Calculated properties

[r²SCAN] NbPSe (Immm, No. 71): ΔEf = -0.83 eV/atom
[LDA] Hf4ZnSi (P4/mcc, No. 124): ΔEf = -0.45 eV/atom
[r²SCAN] RaCaH3 (Pm-3m, No. 221): net spin moment = 0.00 μ_B/atom
[LDA] CdAlBr4 (P-3): crystal density = 4.42 g/cc
[r²SCAN] RbAu5P2 (R3m, No. 160): ΔEf = -0.09 eV/atom
[r²SCAN] NbO(AsO4) (P4/n, No. 85) (remark: without LO-TO splitting): highest Γ-point phonon frequency = 979 cm-1
[r²SCAN] NaLaCo4B4 (P4/mmm, No. 123): computed band gap = 0.00 eV
[r²SCAN] Tm6Zn23 (Fm-3m) (remark: 4f moments left out): net spin moment = 0.00 μ_B/atom
[r²SCAN+rVV10] β-InSe (P63/mmc): DOS effective mass of electrons mde = 0.12 m0, smallest principal value of the conduction-band effective mass tensor = 0.10 m0, largest principal value of the conduction-band effective mass tensor = 0.15 m0, energy separation to the next conduction band at the CBM = 1.17 eV, hole density-of-states effective mass = 0.71 m0, smallest principal effective mass of holes = 0.12 m0; vs experiment: InSe (hexagonal): hole mass 0.5 m_e (in the basal plane); InSe (phase not stated): electron mass 0.143 m_e
[HSE06] YScCF2 (P3m1, No. 156): computed band gap = 1.98 eV
[r²SCAN+rVV10] Lu(OH)2Cl (P2_1/m, No. 11): V/N = 11.2 Å^3/atom; vs experiment: volume 11.46 Å³/atom (140 K, diffraction)
[vdW-DF3-opt2] ScOBr (Pmmn, No. 59): ΔEf = -2.92 eV/atom
[r²SCAN] monoclinic Cu2SiS3: V/N = 17.4 Å^3/atom
[HSE06] HfSeIBr (Pnma, No. 62): computed band gap = 2.24 eV
[r²SCAN+rVV10] Na2TiO3 (P2_1/c, No. 14), gap: G0W0, wavelength: 278, thickness: 500: computed Kane energy EP of the lowest direct interband transition = 0.12 eV
[r²SCAN] Hf2N2S (P-3m1, No. 164): electron effective mass m* = 0.45 m0
[r²SCAN+rVV10] Cs2Ga2As2O7 (P-3m1, No. 164): crystal density = 4.42 g/cc, formation energy ΔEcp relative to the most competing phases = 22 meV atom⁻¹, cohesive energy = 4.45 eV/atom
[r²SCAN] Y20Al19B18 (P-3m1, No. 164): V/N = 16.9 Å^3/atom
[r²SCAN with spin-orbit coupling] MgGa2Te2Se2 (P1): valence-band-edge spin splitting calculated with r²SCAN = 8 meV, r2SCAN-calculated Rashba SOC parameter α of the VB edge = 0.24 eV Å, single-axis spin fraction at the valence band edge in r²SCAN = 88 %, overall uniaxial spin fraction at the valence band maximum in r²SCAN = 87 %, CBM spin splitting (r2SCAN) = 5 meV
[r²SCAN+rVV10 with independent particles and G0W0's gap, where absorption reaches 1 per μm] InGeTe3 (P-31m, No. 162) (remark: by direct transitions alone, 0.49 eV above the indirect gap): photon energy at which the absorption coefficient reaches 1 μm⁻¹ = 1.64 eV
[r²SCAN+rVV10] pilsenite (Bi4Te3): crystal density = 8.35 g/cc, formation energy ΔEcp relative to the most competing phases = -8 meV atom⁻¹, cohesive energy = 2.73 eV/atom, electronic density of states at the Fermi level N(EF) = 0.02 per eV per atom; vs experiment: density 8.45 g/cm³ (pilsenite)
[r²SCAN, from the Fermi surface] BaPd2Bi2 (P4/nmm, No. 129): mean plasma energy ħω_p = 3.82 eV
[r²SCAN+rVV10] Ba3La9AsSe15 (R3, No. 146): static relative permittivity = 20.2
[r²SCAN+U] Fe2GeO4 (Fd-3m): crystal density = 5.50 g/cc, formation energy ΔEcp relative to the most competing phases = -43 meV atom⁻¹; vs experiment: density 5.51 g/cm³ (brunogeierite, calculated from X-ray cell)